Computed values

According to optB88-vdW, GeSi13 in R3m (-2% biaxial strain parallel to (0001)) has a hole mass (harmonic mean over directions) of 0.241 m_e.

At the PBE+D3(BJ) level, InGa3Te4 in P3m1 shows a volume of 31 Å³/atom.

At the DFT (PBEsol) level, β-N4Si3 (+3.6% biaxial strain in (0001), no Poisson relaxation) shows a lowest optical phonon at the zone centre (negative if imaginary) of 190.4 cm⁻¹ and a mean electronic relative permittivity of 4.441. As measured, unstrained N4Si3 (P63/m) has an electronic permittivity of 4.

At the DFT-LDA level, SbSnV6 in Pm-3 shows a calculated band gap of 0.0 eV.